Crystal, Space group, System, Theory, Remark, Result, experiment
cubic gallium(III) arsenide, -, under 3 GPa, DFT-HSE06, -, calculated energy band gap 1.62 eV, "GaAs (zincblende, F-43m) at ambient pressure: band gap = 1.43 eV"
In3GaSe2S2, No. 156, -, PBE+D3(BJ), -, formation energy from the elements -0.53 eV/atom, -
CsRbF2, No. 123, -, DFT-PBE, -, formation energy from the elements -2.63 eV/atom, -
cubic lead titanium oxide, No. 221, "input space group Pmmm, No. 47", PBE+U, -, transverse wave speed cT in a polycrystalline solid 3.383 km s⁻¹; θD from elastic constants 482.5 K, "PbTiO3 (P4mm): Debye temperature = 337 K (polycrystal, calorimetric, specific heat)"
Li4SiGeO6, No. 8, [001] axis strained uniaxially by +1.2%, vdW-DF2, -, hole conductivity effective mass (directional harmonic mean) 3.008 m0; total energy per atom referenced to zero strain 0.541 meV atom⁻¹; tension-positive uniaxial stress 1.316 GPa, -
LuY2Ni3Sb3, No. 156, -, DFT-r2SCAN, -, calculated direct band gap 1.089 eV, -
NaCuO, I4/mmm, -3% biaxial strain in the (100) plane, PBEsol+U, doubtful, hole conductivity effective mass (directional harmonic mean) 3.374 m0, -
PbSi3C3Sn, No. 156, ε_biax = +1.6% in the (0001) plane, r2SCAN+rVV10, -, total energy per atom referenced to zero strain 9.470 meV atom⁻¹; half-trace of the in-plane stress tensor (compression negative) 6.154 GPa, -